Computed values

| compound | space group | expt. | theory | result |
|---|---|---|---|---|
| MnPtSi | P-6m2 | MnPtSi (Pnma): saturation moment per atom 0.9667 μB (powder, in a saturating field, 1.8 K, SQUID magnetometry) | r²SCAN | J_s 0.99 T; degree of spin polarisation at the Fermi energy -39 % |
| Zr-Ni compound ZrNi4 | Imma, #74 | - | r²SCAN | J_s 0.021 T; degree of spin polarisation at the Fermi energy -24 % |
| Ba4SnP (barium tin phosphide) | P4/mmm, #123 | - | r²SCAN | J_s 0.041 T; degree of spin polarisation at the Fermi energy 21 % |
| Ti2VO5(OH) | P21/c, #14 | - | r2SCAN+U | J_s 0.24 T |
| MgFe3O(PO4)3 | P21/m, #11 | - | r2SCAN+U | J_s 0.25 T |
| Ba7BiSe5 | Cmcm | - | r2SCAN+rVV10 | J_s 0.023 T; degree of spin polarisation at the Fermi energy 45 % |
| Co-Al compound Co5Al | C2/m, #12 | - | r²SCAN | J_s 1.53 T; degree of spin polarisation at the Fermi energy -66 % |
| CsV(SO4)2 | R-3, #148 | - | r2SCAN+U | J_s 0.13 T |
| Ba-Sr-Ca compound Ba4Sr4Ca5 | I4/m, #87 | - | r²SCAN | J_s 0.007 T; degree of spin polarisation at the Fermi energy 11 % |
| AgNpBr6 (silver neptunium bromide) | C2/m, #12 | - | r2SCAN+rVV10 | J_s 0.093 T |
| Tl3Ce2PuS6 | C2/m | - | r2SCAN+rVV10 | J_s 0.25 T |
| Ca-Zr-Ni compound Ca2ZrNi9 | R-3m, #166 | - | r²SCAN | J_s 0.16 T; degree of spin polarisation at the Fermi energy -30 % |
| Ba2AlNpS6 (barium aluminum neptunium sulfide) | Fm-3m, #225 | - | r²SCAN | J_s 0.095 T; degree of spin polarisation at the Fermi energy 100 % |
| Ag3CrF7 (silver chromium fluoride) | Cm, #8 | - | r2SCAN+U | J_s 0.16 T; degree of spin polarisation at the Fermi energy 100 % |
| Y-Sc-Ga compound YSc5Ga3 | P63/mcm, #193 | - | r²SCAN | J_s 0.16 T; degree of spin polarisation at the Fermi energy 71 % |
| Eu5V3O7S6 | Pmmn, #59 | - | r²SCAN | J_s 1.20 T; degree of spin polarisation at the Fermi energy 100 % |
| Hg2IrF6 (mercury iridium fluoride) | P42/mnm, #136 | - | r2SCAN+rVV10 | J_s 0.066 T |
| Mg2Mn3AlS8 | C2/m | - | r²SCAN | J_s 0.17 T; degree of spin polarisation at the Fermi energy 39 % |
| RaCrAsO | P4/nmm, #129 | - | r2SCAN+rVV10 | J_s 0.43 T; degree of spin polarisation at the Fermi energy -14 % |
| YbRu3B2 (ytterbium ruthenium boride) | P6/mmm, #191 | - | r²SCAN | J_s 0.13 T; degree of spin polarisation at the Fermi energy -39 % |
| Nb3Ru4Ge (niobium ruthenium germanide) | R-3m, #166 | - | r²SCAN | J_s 0.092 T; degree of spin polarisation at the Fermi energy 27 % |
| V-Mn-Co compound V5Mn4Co | P4/mmm, #123 | - | r²SCAN | J_s 0.095 T; degree of spin polarisation at the Fermi energy 9 % |
| Zr-Mn compound Zr2Mn3 | Fdd2, #43 | - | r²SCAN | J_s 1.05 T; degree of spin polarisation at the Fermi energy 6 % |
| VNi12As3 | P4/mmm | - | r²SCAN | J_s 0.22 T; degree of spin polarisation at the Fermi energy -8 % |
| NaNi4(PO4)3 | Pnnm, #58 | - | r2SCAN+U | J_s 0.20 T |
| MnSb3(PO4)4 | Pm, #6 | - | r2SCAN+U | J_s 0.16 T; degree of spin polarisation at the Fermi energy 64 % |
| LaNpN2Te | Cmcm, #63 | - | r²SCAN | J_s 0.22 T |
| C10H12CuN6S2 | P21/c | - | r2SCAN+rVV10 | J_s 0.035 T |
| Ba-Sc-Ag-Bi compound Ba2ScAg3Bi4 | P-4m2, #115 | - | r2SCAN+rVV10 | J_s 0.019 T; degree of spin polarisation at the Fermi energy 36 % |
| La2RhPtSi4 (lanthanum rhodium platinum silicide) | Amm2, #38 | - | r²SCAN | J_s 0.054 T; degree of spin polarisation at the Fermi energy 15 % |
| Ba-Sr-In compound Ba2Sr3In2 | C2/m, #12 | - | r²SCAN | J_s 0.002 T; degree of spin polarisation at the Fermi energy 80 % |
| V-Cr-Ni compound V6CrNi | Cmmm, #65 | - | r²SCAN | J_s 0.038 T; degree of spin polarisation at the Fermi energy 24 % |